Simulation summary

## ordered Ba0.5Sr0.5HfO3 (space group Amm2)
SevenNet-0 (machine-learned potential) results
volume per atom: 14.5 A^3/atom

## AlB3As4 (space group Imm2)
PBE+D3(BJ) results
theoretical smallest direct gap: 0.714 eV

## La2Ag4CdGa (space group R-3m)
LDA results
E_form: -0.27 eV per atom

## brucite H2MgO2 (space group P-3m1)
rVV10 results
volume per atom: 8.2 A^3/atom
experimental value: volume = 8.20 Å³/atom (diffraction)